Relaxed structures from a DFT study of interstitial Pt in SrBi2Ta2O9 (Cmc21)

They can include metastable forms and reference structures, such as a clean host or a free molecule. Learned potentials proposed many of the starting structures, and made any amorphous part.

A periodic cell (Bi36O162PtSr18Ta36, charge +2), relaxed in r2SCAN with forces of up to 0.14 eV/Å left:
253
Lattice="12.5713 8.3291 0 12.5713 -8.3291 0 0 0 -16.6749" pbc="T T T"
Bi 17.604 -1.252 -16.292
Bi 7.553 -1.229 -16.31
Bi 5.042 1.54 -16.304
Bi 20.112 1.549 -16.3
Bi 7.553 4.309 -16.302
Bi 17.6 4.333 -16.314
O 10.428 -2.7 -15.521
O 14.695 -2.7 -15.523
O 2.121 0.072 -15.518
O 23.025 0.062 -15.51
O 10.456 2.848 -15.513
O 14.68 2.849 -15.513
O 10.851 -5.509 -15.401
O 14.285 -5.508 -15.393
O 10.881 0.047 -15.395
O 14.258 0.045 -15.391
O 10.875 5.595 -15.396
O 14.267 5.602 -15.397
O 6.3 -2.694 -15.123
O 18.86 -2.703 -15.106
O 6.279 0.076 -15.107
O 18.868 0.075 -15.107
O 6.311 2.85 -15.108
O 18.841 2.856 -15.12
O 12.576 -7.184 -14.082
O 12.568 -1.65 -14.082
O 8.622 -1.006 -14.108
O 16.523 -1.015 -14.098
O 3.966 1.765 -14.101
O 21.185 1.754 -14.104
O 12.569 3.916 -14.075
O 16.524 4.543 -14.12
O 8.629 4.555 -14.101
Ta 10.466 -6.933 -14.009
Sr 12.57 -4.172 -13.99
Ta 10.47 -1.376 -14.008
Ta 14.668 -1.383 -14.01
Ta 2.117 1.393 -14.007
Sr 12.573 1.396 -13.981
Ta 10.477 4.169 -14.001
Ta 14.677 4.175 -14.006
Sr 12.578 6.951 -13.981
Bi 17.596 1.189 -13.555
Bi 17.611 -4.36 -13.533
Bi 7.546 -4.346 -13.544
Bi 5.039 -1.567 -13.543
Bi 20.141 -1.579 -13.541
Bi 7.55 1.198 -13.53
O 10.452 -2.863 -12.743
O 14.681 -2.863 -12.741
O 2.125 -0.085 -12.736
O 23.033 -0.081 -12.733
O 10.443 2.689 -12.737
O 14.693 2.693 -12.737
O 10.869 -5.612 -12.623
O 14.281 -5.613 -12.622
O 10.873 -0.061 -12.617
O 14.266 -0.06 -12.622
O 10.881 5.495 -12.617
O 14.276 5.497 -12.62
O 18.856 2.653 -12.357
O 6.304 -2.88 -12.347
O 18.86 -2.87 -12.332
O 6.271 -0.097 -12.329
O 18.885 -0.092 -12.336
O 6.319 2.685 -12.326
O 8.614 -4.565 -11.349
O 16.537 -4.54 -11.332
O 12.566 -3.945 -11.294
O 3.96 -1.795 -11.328
O 21.199 -1.779 -11.337
O 8.625 0.978 -11.325
O 16.519 0.98 -11.305
O 12.563 1.637 -11.305
O 12.581 7.188 -11.295
Sr 12.58 -6.949 -11.223
Ta 10.46 -4.178 -11.243
Ta 14.685 -4.185 -11.241
Sr 12.574 -1.415 -11.221
Ta 10.47 1.372 -11.236
Ta 14.671 1.364 -11.235
Sr 12.582 4.153 -11.211
Ta 10.477 6.921 -11.233
Ta 14.682 6.922 -11.231
Bi 17.602 -1.282 -10.817
Bi 7.547 -1.222 -10.763
Bi 20.084 1.54 -10.83
Bi 5.051 1.559 -10.756
Bi 7.559 4.341 -10.76
Bi 17.582 4.357 -10.771
O 10.447 -2.702 -9.967
O 14.674 -2.715 -9.963
O 2.149 0.065 -9.951
O 23.02 0.07 -9.951
O 14.69 2.837 -9.954
O 10.426 2.853 -9.957
O 14.295 -5.512 -9.851
O 10.849 -5.51 -9.844
O 10.886 0.05 -9.842
O 14.246 0.047 -9.847
O 10.882 5.603 -9.843
O 14.269 5.596 -9.848
O 6.308 -2.712 -9.557
O 18.848 -2.698 -9.56
O 6.276 0.073 -9.551
O 18.832 0.075 -9.611
O 18.828 2.823 -9.594
O 6.326 2.859 -9.551
O 8.62 -1.002 -8.558
O 16.504 -0.999 -8.622
O 16.525 4.55 -8.589
O 12.599 -7.177 -8.544
Ta 10.497 -6.928 -8.476
Sr 12.596 -4.165 -8.474
O 12.576 -1.649 -8.527
Ta 10.467 -1.361 -8.473
Ta 14.646 -1.385 -8.461
Ta 2.124 1.4 -8.462
O 3.975 1.78 -8.543
O 12.566 3.922 -8.532
Ta 10.481 4.17 -8.462
Ta 14.683 4.176 -8.459
O 8.635 4.631 -8.521
Sr 12.575 1.402 -8.435
O 21.214 1.759 -8.373
Sr 12.595 6.951 -8.447
Bi 17.453 1.151 -8.244
Bi 7.471 -4.369 -7.999
Bi 17.624 -4.353 -7.994
Bi 20.121 -1.592 -7.952
Bi 5.048 -1.539 -7.997
Bi 7.56 1.21 -7.977
O 10.459 -2.852 -7.196
O 14.712 -2.855 -7.181
O 2.119 -0.062 -7.17
O 23.101 -0.074 -7.164
O 10.444 2.698 -7.183
O 14.669 2.707 -7.173
O 10.933 -5.612 -7.063
O 14.294 -5.592 -7.066
O 10.869 -0.058 -7.068
O 14.261 -0.056 -7.076
O 10.914 5.484 -7.062
O 14.307 5.501 -7.067
O 18.58 2.775 -6.892
O 6.301 -2.835 -6.773
O 18.839 -2.847 -6.757
O 6.271 -0.072 -6.777
O 18.696 -0.028 -6.827
O 6.331 2.702 -6.77
O 8.695 -4.613 -5.794
O 12.584 -3.89 -5.758
O 3.974 -1.718 -5.762
O 21.227 -1.706 -5.809
O 16.462 0.945 -5.771
O 8.614 0.997 -5.784
O 12.609 7.155 -5.756
Sr 12.631 -6.975 -5.678
O 16.565 -4.504 -5.747
Ta 14.722 -4.184 -5.679
Ta 10.603 -4.109 -5.699
Sr 12.586 -1.359 -5.651
Ta 10.46 1.371 -5.672
Ta 14.653 1.375 -5.67
O 12.558 1.614 -5.742
Sr 12.603 4.135 -5.656
Ta 10.531 6.873 -5.689
Ta 14.678 6.931 -5.672
Bi 21.32 1.543 -5.451
Pt 18.789 1.433 -5.41
Bi 7.538 -1.227 -5.205
Bi 5.075 1.537 -5.206
Bi 7.544 4.306 -5.177
Bi 17.493 4.447 -5.213
Bi 17.468 -1.418 -5.126
O 10.459 -2.698 -4.405
O 14.676 -2.705 -4.414
O 23.13 0.02 -4.379
O 2.108 0.078 -4.394
O 10.448 2.842 -4.396
O 14.691 2.853 -4.396
O 10.923 -5.525 -4.33
O 14.287 -5.504 -4.287
O 10.86 0.046 -4.28
O 14.256 0.048 -4.269
O 10.897 5.572 -4.292
O 14.291 5.598 -4.287
O 6.296 -2.705 -4.003
O 18.82 -2.737 -3.979
O 18.719 0.004 -4.013
O 6.279 0.078 -4.002
O 6.335 2.841 -3.992
O 18.593 2.849 -3.984
O 21.302 1.746 -3.224
O 12.584 -7.19 -2.957
O 12.561 -1.644 -2.974
O 16.504 -1.132 -2.996
O 8.613 -1.026 -2.991
O 3.986 1.746 -2.981
O 12.574 3.914 -2.958
O 8.628 4.56 -3.003
O 16.505 4.596 -2.968
Sr 12.594 -4.154 -2.853
Ta 10.459 -1.373 -2.88
Ta 14.632 -1.389 -2.885
Ta 2.15 1.398 -2.889
Sr 12.567 1.393 -2.867
Ta 10.476 4.164 -2.888
Ta 14.673 4.168 -2.882
Sr 12.592 6.924 -2.871
Ta 10.601 -6.947 -2.837
Bi 7.457 -4.403 -2.5
Bi 17.613 -4.362 -2.39
Bi 5.031 -1.577 -2.4
Bi 20.121 -1.587 -2.385
Bi 7.55 1.191 -2.409
Bi 17.524 1.17 -2.337
O 10.468 -2.865 -1.627
O 14.638 -2.878 -1.623
O 2.125 -0.087 -1.627
O 23.02 -0.072 -1.603
O 10.453 2.69 -1.617
O 14.71 2.683 -1.618
O 10.887 -5.611 -1.499
O 14.277 -5.623 -1.504
O 10.875 -0.062 -1.498
O 14.28 -0.066 -1.497
O 10.878 5.498 -1.508
O 14.255 5.49 -1.494
O 6.306 -2.912 -1.242
O 18.858 -2.9 -1.204
O 6.281 -0.109 -1.203
O 18.858 -0.131 -1.21
O 18.829 2.623 -1.238
O 6.317 2.663 -1.203
O 8.618 -4.58 -0.262
O 16.523 -4.549 -0.221
O 12.564 -3.945 -0.166
O 3.952 -1.789 -0.218
O 21.199 -1.779 -0.247
O 8.626 0.988 -0.205
O 16.515 0.978 -0.177
O 12.577 1.625 -0.189
O 12.569 7.187 -0.189
Ta 10.448 -4.172 -0.107
Ta 14.673 -4.185 -0.109
Sr 12.569 -1.416 -0.083
Ta 10.469 1.37 -0.105
Ta 14.66 1.37 -0.098
Sr 12.572 4.148 -0.085
Ta 10.481 6.91 -0.099
Ta 14.674 6.919 -0.114
Sr 12.595 -6.949 -0.049

A periodic cell (Bi36O162PtSr18Ta36, charge +3, atomic moments summing to 0.9 μB), relaxed in r2SCAN:
253
Lattice="12.5713 8.3291 0 12.5713 -8.3291 0 0 0 -16.6749" pbc="T T T"
Bi 17.608 -1.282 -16.273
Bi 7.549 -1.23 -16.297
Bi 5.042 1.532 -16.303
Bi 20.11 1.538 -16.268
Bi 7.555 4.29 -16.295
Bi 17.588 4.334 -16.285
O 10.417 -2.696 -15.523
O 14.688 -2.7 -15.525
O 2.116 0.071 -15.515
O 23.02 0.062 -15.512
O 10.464 2.847 -15.514
O 14.692 2.852 -15.519
O 10.831 -5.506 -15.404
O 14.282 -5.505 -15.395
O 10.887 0.05 -15.399
O 14.279 0.049 -15.395
O 10.873 5.594 -15.394
O 14.265 5.602 -15.399
O 6.3 -2.693 -15.111
O 18.863 -2.711 -15.103
O 6.271 0.074 -15.099
O 18.864 0.07 -15.106
O 6.308 2.845 -15.104
O 18.838 2.856 -15.109
O 12.567 -7.178 -14.086
O 12.567 -1.646 -14.09
O 8.622 -1 -14.107
O 16.526 -1.03 -14.092
O 21.177 1.742 -14.108
O 3.961 1.767 -14.096
O 12.573 3.914 -14.077
O 8.629 4.549 -14.095
O 16.523 4.541 -14.122
Sr 12.565 -4.173 -13.988
Ta 10.47 -1.373 -14.007
Ta 14.669 -1.387 -14.009
Ta 2.113 1.395 -14.007
Sr 12.573 1.393 -13.978
Ta 23.035 1.394 -14.006
Ta 10.477 4.167 -13.999
Ta 14.673 4.176 -14.003
Sr 12.579 6.953 -13.979
Bi 17.604 -4.369 -13.528
Bi 7.543 -4.347 -13.521
Bi 5.033 -1.569 -13.532
Bi 20.146 -1.585 -13.53
Bi 7.548 1.198 -13.528
Bi 17.593 1.186 -13.533
O 10.453 -2.861 -12.744
O 14.674 -2.863 -12.739
O 2.12 -0.081 -12.732
O 23.03 -0.083 -12.734
O 10.444 2.687 -12.736
O 14.69 2.693 -12.738
O 10.859 -5.611 -12.624
O 14.276 -5.611 -12.623
O 10.873 -0.059 -12.618
O 14.264 -0.059 -12.624
O 10.884 5.494 -12.619
O 14.278 5.499 -12.621
O 6.3 -2.881 -12.336
O 18.858 -2.875 -12.326
O 6.268 -0.096 -12.324
O 18.879 -0.109 -12.332
O 18.851 2.648 -12.34
O 6.318 2.686 -12.319
O 8.611 -4.565 -11.336
O 16.533 -4.543 -11.332
O 12.563 -3.945 -11.29
O 3.957 -1.796 -11.313
O 21.199 -1.784 -11.341
O 8.622 0.972 -11.324
O 16.516 0.981 -11.304
O 12.558 1.637 -11.3
O 12.579 7.189 -11.294
Sr 12.578 -6.947 -11.222
Ta 10.458 -4.177 -11.24
Ta 14.68 -4.188 -11.238
Sr 12.569 -1.416 -11.222
Ta 10.467 1.371 -11.235
Ta 14.667 1.364 -11.233
Sr 12.581 4.152 -11.21
Ta 10.478 6.919 -11.233
Ta 14.68 6.923 -11.228
Bi 17.607 -1.302 -10.832
Bi 7.549 -1.219 -10.767
Bi 20.078 1.543 -10.792
Bi 5.043 1.559 -10.751
Bi 7.558 4.33 -10.766
Bi 17.576 4.349 -10.76
O 10.44 -2.701 -9.966
O 14.676 -2.715 -9.961
O 14.687 2.838 -9.952
O 10.411 2.853 -9.955
O 2.144 0.063 -9.944
O 23.019 0.067 -9.949
O 10.85 -5.51 -9.845
O 14.294 -5.514 -9.848
O 10.881 0.048 -9.842
O 14.245 0.047 -9.848
O 10.879 5.601 -9.844
O 14.261 5.594 -9.849
O 6.302 -2.705 -9.552
O 18.848 -2.709 -9.563
O 18.81 0.066 -9.607
O 18.828 2.839 -9.569
O 6.268 0.064 -9.544
O 6.327 2.852 -9.545
O 8.61 -1.005 -8.553
O 16.494 -0.994 -8.589
O 16.52 4.555 -8.586
O 12.598 -7.175 -8.533
Ta 10.491 -6.927 -8.478
Sr 12.59 -4.174 -8.472
O 12.57 -1.655 -8.53
Ta 10.454 -1.357 -8.475
Ta 14.622 -1.391 -8.458
Ta 2.124 1.401 -8.459
O 3.974 1.782 -8.538
O 12.555 3.921 -8.529
Ta 10.483 4.167 -8.463
Ta 14.681 4.179 -8.458
O 8.635 4.651 -8.508
Sr 12.591 6.953 -8.452
Sr 12.566 1.404 -8.437
O 21.207 1.767 -8.395
Bi 17.399 1.093 -8.244
Bi 7.477 -4.345 -8
Bi 17.625 -4.35 -7.998
Bi 20.135 -1.612 -7.965
Bi 5.052 -1.521 -8.03
Bi 7.559 1.214 -7.97
O 10.451 -2.851 -7.199
O 14.698 -2.856 -7.177
O 2.134 -0.061 -7.163
O 23.086 -0.069 -7.16
O 10.429 2.702 -7.179
O 14.659 2.709 -7.175
O 10.913 -5.617 -7.057
O 14.296 -5.59 -7.061
O 10.862 -0.059 -7.068
O 14.233 -0.055 -7.082
O 10.915 5.489 -7.063
O 14.301 5.503 -7.066
O 18.592 2.769 -6.865
O 6.288 -2.822 -6.783
O 18.835 -2.839 -6.762
O 6.26 -0.065 -6.77
O 18.713 0.019 -6.816
O 6.33 2.709 -6.762
O 8.683 -4.614 -5.788
O 21.22 -1.71 -5.812
O 16.435 0.907 -5.81
O 8.608 0.992 -5.78
O 12.609 7.165 -5.757
Sr 12.628 -6.967 -5.676
O 16.569 -4.49 -5.74
Ta 14.727 -4.188 -5.675
Ta 10.595 -4.098 -5.699
O 12.575 -3.896 -5.748
O 3.96 -1.752 -5.716
Sr 12.576 -1.36 -5.651
Ta 10.455 1.372 -5.673
Ta 14.636 1.374 -5.674
O 12.545 1.618 -5.742
Sr 12.592 4.132 -5.66
Ta 10.519 6.869 -5.69
Ta 14.649 6.937 -5.669
Pt 18.765 1.472 -5.406
Bi 21.351 1.557 -5.425
Bi 7.539 -1.219 -5.199
Bi 5.073 1.539 -5.205
Bi 7.532 4.313 -5.179
Bi 17.45 4.535 -5.213
Bi 17.436 -1.427 -5.12
O 10.451 -2.693 -4.399
O 14.677 -2.7 -4.417
O 23.117 0.028 -4.389
O 2.104 0.079 -4.388
O 10.439 2.842 -4.392
O 14.69 2.854 -4.402
O 10.896 -5.536 -4.338
O 14.288 -5.503 -4.282
O 10.854 0.047 -4.279
O 14.243 0.052 -4.269
O 10.892 5.576 -4.289
O 14.263 5.597 -4.291
O 18.723 0.028 -4.08
O 6.29 -2.697 -4.002
O 18.811 -2.726 -3.975
O 6.277 0.085 -3.997
O 6.332 2.844 -3.983
O 18.564 2.813 -4.009
O 21.289 1.739 -3.219
O 12.576 -7.188 -2.958
O 12.563 -1.643 -2.978
O 16.499 -1.107 -3.016
O 8.606 -1.029 -2.986
O 3.985 1.744 -2.966
O 12.572 3.911 -2.958
O 8.625 4.566 -2.986
O 16.492 4.616 -3.013
Sr 12.589 -4.155 -2.858
Ta 10.452 -1.366 -2.879
Ta 14.616 -1.389 -2.886
Ta 2.154 1.4 -2.886
Sr 12.556 1.395 -2.872
Ta 10.474 4.163 -2.886
Ta 14.659 4.17 -2.888
Sr 12.588 6.925 -2.866
Ta 10.599 -6.952 -2.826
Bi 7.478 -4.392 -2.431
Bi 17.609 -4.362 -2.384
Bi 5.028 -1.565 -2.386
Bi 20.149 -1.61 -2.361
Bi 7.542 1.196 -2.407
Bi 17.505 1.15 -2.273
O 10.471 -2.861 -1.629
O 14.638 -2.875 -1.623
O 2.115 -0.083 -1.621
O 23.013 -0.081 -1.604
O 10.455 2.691 -1.614
O 14.717 2.687 -1.629
O 10.883 -5.608 -1.499
O 14.269 -5.619 -1.504
O 10.874 -0.057 -1.496
O 14.276 -0.065 -1.502
O 10.881 5.496 -1.508
O 14.259 5.491 -1.494
O 6.305 -2.905 -1.229
O 18.86 -2.908 -1.194
O 6.278 -0.103 -1.194
O 18.859 -0.149 -1.207
O 18.818 2.622 -1.23
O 6.313 2.663 -1.197
O 8.613 -4.562 -0.312
O 21.2 -1.785 -0.255
O 16.521 -4.543 -0.218
O 12.553 -3.943 -0.166
O 3.952 -1.783 -0.215
O 8.621 0.998 -0.191
O 16.514 0.991 -0.234
O 12.592 1.628 -0.196
O 12.565 7.184 -0.19
Ta 10.457 -4.164 -0.106
Ta 14.674 -4.185 -0.111
Sr 12.569 -1.415 -0.084
Ta 10.457 1.369 -0.105
Ta 14.635 1.379 -0.101
Sr 12.569 4.151 -0.085
Ta 10.487 6.907 -0.094
Ta 14.674 6.918 -0.112
Sr 12.595 -6.949 -0.046

A periodic cell (Bi36O162PtSr18Ta36, charge +5, atomic moments summing to 0.9 μB), relaxed in r2SCAN:
253
Lattice="12.5713 8.3291 0 12.5713 -8.3291 0 0 0 -16.6749" pbc="T T T"
Bi 17.622 -1.304 -16.303
Bi 7.554 -1.226 -16.297
Bi 5.054 1.515 -16.326
Bi 20.113 1.519 -16.271
Bi 7.559 4.262 -16.305
Bi 17.576 4.337 -16.265
O 22.997 0.106 -15.583
O 10.395 -2.655 -15.549
O 14.678 -2.715 -15.531
O 2.091 0.077 -15.514
O 10.483 2.869 -15.543
O 14.717 2.854 -15.524
O 10.798 -5.474 -15.394
O 14.271 -5.507 -15.403
O 14.317 0.05 -15.405
O 10.884 0.067 -15.396
O 10.85 5.614 -15.379
O 14.267 5.606 -15.406
O 6.305 -2.69 -15.101
O 18.872 -2.715 -15.125
O 6.271 0.071 -15.099
O 18.86 0.078 -15.146
O 6.308 2.834 -15.114
O 18.831 2.857 -15.127
O 12.544 -7.171 -14.091
O 12.571 -1.634 -14.104
O 16.542 -1.063 -14.117
O 8.625 -0.983 -14.087
O 21.158 1.729 -14.131
O 3.958 1.763 -14.095
O 12.585 3.913 -14.087
O 8.626 4.519 -14.094
O 16.528 4.553 -14.132
Sr 12.565 -4.172 -13.977
Ta 10.474 -1.361 -14.002
Ta 14.685 -1.395 -14.019
Ta 2.115 1.394 -14.01
Sr 12.589 1.386 -13.985
Ta 23.021 1.388 -14.012
Ta 10.476 4.156 -14.001
Ta 14.673 4.175 -14.004
Sr 12.583 6.95 -13.976
Bi 20.172 -1.601 -13.552
Bi 5.033 -1.548 -13.555
Bi 17.609 1.183 -13.566
Bi 17.609 -4.384 -13.548
Bi 7.539 -4.336 -13.532
Bi 7.563 1.196 -13.533
O 10.453 -2.867 -12.767
O 23.006 -0.122 -12.788
O 10.445 2.667 -12.754
O 14.672 -2.859 -12.734
O 2.12 -0.076 -12.736
O 14.706 2.698 -12.734
O 10.815 -5.626 -12.616
O 14.269 -5.611 -12.629
O 10.888 -0.064 -12.608
O 14.294 -0.056 -12.631
O 10.886 5.474 -12.618
O 14.29 5.502 -12.626
O 18.889 -2.901 -12.354
O 18.888 -0.123 -12.394
O 18.842 2.657 -12.375
O 6.294 -2.865 -12.343
O 6.272 -0.094 -12.328
O 6.314 2.677 -12.32
O 21.196 -1.804 -11.352
O 8.596 -4.536 -11.321
O 16.531 -4.544 -11.328
O 12.55 -3.961 -11.314
O 3.956 -1.788 -11.296
O 8.634 0.95 -11.322
O 12.562 1.64 -11.305
O 12.573 7.186 -11.318
Sr 12.557 -6.943 -11.217
Ta 10.454 -4.173 -11.242
Ta 14.676 -4.202 -11.248
Sr 12.586 -1.423 -11.229
O 16.526 0.981 -11.238
Ta 10.479 1.369 -11.243
Ta 14.672 1.363 -11.233
Sr 12.588 4.154 -11.216
Ta 10.475 6.915 -11.245
Ta 14.671 6.927 -11.233
Bi 17.616 -1.36 -10.909
Bi 7.552 -1.228 -10.799
Bi 5.035 1.541 -10.778
Bi 20.106 1.541 -10.848
Bi 7.572 4.306 -10.792
Bi 17.545 4.38 -10.804
O 10.478 -2.666 -9.981
O 14.621 -2.741 -9.952
O 23.032 0.092 -10.005
O 10.399 2.863 -9.969
O 14.282 -5.519 -9.853
O 2.113 0.063 -9.942
O 14.685 2.836 -9.941
O 14.244 5.602 -9.857
O 10.838 -5.483 -9.832
O 14.236 0.042 -9.844
O 10.906 0.068 -9.828
O 10.873 5.61 -9.838
O 18.833 0.035 -9.705
O 18.837 -2.753 -9.59
O 6.306 -2.737 -9.557
O 6.266 0.045 -9.558
O 18.785 2.794 -9.623
O 6.33 2.816 -9.55
O 16.513 -1.059 -8.738
O 8.622 -0.981 -8.556
O 3.962 1.764 -8.55
O 16.505 4.603 -8.605
O 12.574 -7.148 -8.506
Ta 14.679 -6.93 -8.467
Sr 12.586 -4.17 -8.481
O 12.589 -1.612 -8.45
Ta 14.657 -1.406 -8.477
Ta 10.46 -1.336 -8.492
Bi 17.384 1.101 -8.501
Ta 23.004 1.399 -8.488
O 21.154 1.753 -8.525
O 12.558 3.914 -8.537
Ta 10.487 4.153 -8.481
Ta 14.673 4.196 -8.461
O 8.638 4.629 -8.492
Sr 12.572 6.977 -8.466
Sr 12.605 1.396 -8.428
Bi 7.409 -4.376 -8.054
Bi 17.62 -4.372 -8.048
Bi 20.104 -1.633 -7.981
Bi 5.043 -1.542 -8.039
Bi 7.525 1.201 -8.026
O 10.415 -2.87 -7.24
O 14.699 -2.85 -7.159
O 2.106 -0.056 -7.158
O 22.999 -0.11 -7.239
O 10.498 2.692 -7.178
O 14.727 2.737 -7.169
O 14.307 -5.578 -7.06
O 14.452 -0.035 -7.066
O 10.915 5.487 -7.054
O 14.241 5.523 -7.07
O 10.796 -5.664 -7.026
O 10.865 -0.049 -7.043
O 18.564 -0.029 -6.96
O 18.473 2.739 -6.957
O 18.814 -2.874 -6.771
O 6.284 -2.835 -6.79
O 6.257 -0.059 -6.763
O 6.31 2.695 -6.776
O 21.179 -1.777 -5.856
O 8.624 -4.6 -5.763
Sr 12.592 -6.93 -5.697
O 16.582 -4.459 -5.696
Ta 14.748 -4.201 -5.679
Ta 10.567 -4.06 -5.732
O 12.521 -3.946 -5.744
O 3.93 -1.778 -5.739
Sr 12.637 -1.342 -5.666
O 8.595 1.058 -5.725
Ta 10.413 1.364 -5.679
Ta 14.672 1.409 -5.67
O 12.694 1.594 -5.742
Ta 10.466 6.859 -5.747
Ta 14.625 6.943 -5.675
O 12.545 7.226 -5.702
O 16.637 1.143 -5.613
Sr 12.579 4.133 -5.65
Pt 18.613 1.38 -5.546
Bi 7.532 -1.256 -5.191
Bi 5.096 1.497 -5.243
Bi 21.256 1.678 -5.16
Bi 7.531 4.262 -5.22
Bi 17.464 4.525 -5.203
Bi 17.426 -1.577 -5.111
O 22.834 0.236 -4.582
O 10.445 -2.652 -4.449
O 14.634 -2.721 -4.413
O 2.111 0.077 -4.383
O 10.517 2.877 -4.433
O 14.699 2.882 -4.397
O 10.733 -5.523 -4.327
O 14.283 -5.513 -4.281
O 14.373 0.05 -4.282
O 10.886 0.084 -4.282
O 14.253 5.609 -4.296
O 10.826 5.679 -4.253
O 18.704 -0.042 -4.2
O 18.566 2.731 -4.13
O 18.804 -2.801 -3.992
O 6.281 -2.677 -4.009
O 6.277 0.066 -3.995
O 6.339 2.795 -3.991
O 12.499 -7.221 -3.054
O 21.209 1.773 -3.055
O 12.572 -1.609 -3.011
O 16.536 -1.218 -2.991
O 8.622 -1.025 -3.013
O 12.58 3.949 -2.976
O 8.621 4.52 -2.983
O 16.508 4.621 -3.038
Sr 12.589 -4.129 -2.881
Ta 10.472 -1.356 -2.891
Ta 14.643 -1.395 -2.882
Ta 2.165 1.4 -2.895
Sr 12.585 1.401 -2.878
O 3.982 1.71 -2.907
Ta 10.478 4.163 -2.889
Ta 14.666 4.182 -2.892
Ta 10.607 -6.944 -2.778
Sr 12.606 6.899 -2.85
Bi 17.628 -4.375 -2.41
Bi 5.04 -1.538 -2.39
Bi 7.553 1.208 -2.429
Bi 7.53 -4.329 -2.312
Bi 20.191 -1.651 -2.342
Bi 17.554 1.148 -2.294
O 10.49 -2.876 -1.678
O 23.001 -0.158 -1.709
O 14.598 -2.883 -1.62
O 2.047 -0.068 -1.615
O 10.477 2.672 -1.645
O 14.705 2.705 -1.634
O 10.895 -5.638 -1.47
O 14.213 -5.621 -1.519
O 10.875 -0.062 -1.495
O 14.301 -0.066 -1.516
O 10.882 5.464 -1.491
O 14.282 5.506 -1.492
O 6.313 -2.854 -1.195
O 18.864 -2.922 -1.204
O 6.289 -0.083 -1.197
O 18.901 -0.148 -1.233
O 6.329 2.665 -1.199
O 18.801 2.652 -1.245
O 8.621 -4.51 -0.356
O 21.202 -1.79 -0.292
O 16.534 1.013 -0.288
O 16.515 -4.549 -0.235
O 12.52 -3.931 -0.163
O 3.959 -1.731 -0.202
O 8.624 1.018 -0.188
O 12.614 1.617 -0.201
O 12.537 7.18 -0.192
Ta 14.682 -4.198 -0.12
Ta 10.495 -4.129 -0.087
Sr 12.59 -1.392 -0.08
Ta 10.458 1.371 -0.112
Ta 14.65 1.386 -0.109
Sr 12.579 4.146 -0.082
Ta 10.502 6.899 -0.092
Ta 14.684 6.922 -0.109
Sr 12.608 -6.958 -0.015

A periodic cell (Bi16O72PtSr8Ta16, charge +2), relaxed in r2SCAN with forces of up to 0.25 eV/Å left:
113
Lattice="0 0 -11.1166 0 11.1055 -5.5583 12.5713 -2.7764 0" pbc="T T T"
O 10.441 8.382 -15.512
O 1.731 8.363 -15.387
O 6.338 8.418 -15.208
O 12.565 3.94 -14.055
O 8.608 4.513 -14.065
O 3.982 7.296 -14.088
Ta 10.468 4.169 -13.986
Sr 12.554 6.927 -13.986
Ta 2.14 6.954 -13.999
Bi 5.153 9.717 -13.733
Bi 5.079 4.071 -13.616
Bi 7.644 6.74 -13.62
O 10.462 2.689 -12.714
O 2.128 5.472 -12.695
O 10.463 8.248 -12.726
O 1.735 2.697 -12.616
O 10.852 5.505 -12.61
O 1.718 8.258 -12.597
O 6.507 8.416 -12.546
O 6.294 5.527 -12.421
O 6.29 2.751 -12.297
O 8.587 6.579 -11.355
O 3.974 9.445 -11.378
O 8.596 1.018 -11.305
Ta 1.972 4.074 -11.3
O 0.013 4.397 -11.311
O 0.001 9.915 -11.252
Sr 12.54 -1.456 -11.216
Ta 10.438 1.363 -11.217
O 3.962 3.84 -11.15
Sr 12.545 4.178 -11.217
Ta 10.428 6.925 -11.221
Ta 2.083 9.69 -11.248
Bi 5.143 7.504 -11.139
Bi 7.608 -1.239 -10.798
Bi 7.442 4.314 -10.799
Bi 5.036 1.581 -10.721
O 10.886 0.038 -9.854
O 2.109 0.07 -9.941
O 10.482 2.829 -9.936
O 2.02 5.537 -9.886
O 10.442 8.394 -9.94
O 1.68 2.784 -9.849
Pt 4.045 5.408 -9.787
O 10.824 5.583 -9.836
O 1.768 8.357 -9.826
O 6.099 5.588 -9.652
O 6.311 0.059 -9.578
O 6.335 8.503 -9.629
O 6.332 2.792 -9.499
O 8.632 -0.996 -8.598
O 3.931 7.068 -8.55
O 12.559 -1.639 -8.521
Ta 10.477 -1.385 -8.451
O 3.955 1.673 -8.51
Ta 10.403 4.18 -8.45
O 8.567 4.509 -8.524
O 0.007 6.712 -8.523
Ta 2.074 1.399 -8.432
Sr 12.558 1.39 -8.412
Ta 1.984 6.983 -8.364
Sr 12.538 6.956 -8.436
Bi 7.631 1.227 -7.972
Bi 7.48 6.719 -7.965
Bi 5.105 9.602 -8.003
Bi 5.011 3.796 -7.761
O 2.039 -0.087 -7.173
O 10.459 2.694 -7.174
O 10.481 8.253 -7.173
O 10.859 -0.057 -7.064
O 1.713 2.73 -7.055
O 2.05 5.484 -7.112
O 10.864 5.481 -7.067
O 1.716 8.288 -7.035
O 6.315 -0.05 -6.805
O 6.302 8.231 -6.827
O 6.248 5.432 -6.743
O 6.441 2.628 -6.62
O 8.599 6.586 -5.865
O 3.966 9.353 -5.757
Sr 12.553 -1.425 -5.651
O 8.633 1.011 -5.744
Ta 10.491 1.38 -5.665
O 12.564 1.613 -5.714
O 3.942 3.753 -5.677
Ta 10.462 6.916 -5.681
O 12.564 7.138 -5.719
Ta 2.079 4.143 -5.632
Sr 12.548 4.164 -5.598
Ta 2.126 9.726 -5.635
Bi 7.669 -1.133 -5.199
Bi 7.571 4.301 -5.2
Bi 5.03 7.118 -5.226
Bi 5.052 1.493 -5.128
O 2.112 0.06 -4.403
O 10.471 2.833 -4.372
O 10.871 0.029 -4.291
O 1.676 2.802 -4.267
O 2.097 5.596 -4.346
O 10.808 5.588 -4.282
O 6.322 0.106 -3.971
O 6.269 5.616 -4.011
O 6.312 2.878 -3.946
O 8.631 -0.961 -2.97
O 3.959 1.718 -3.002
Ta 10.478 -1.371 -2.884
O 0.003 1.145 -2.946
Ta 2.112 1.346 -2.927
Sr 12.542 1.404 -2.903
Bi 7.568 1.264 -2.39
O 2.098 -0.094 -1.613
O 10.874 -0.044 -1.492
O 6.283 -0.077 -1.233
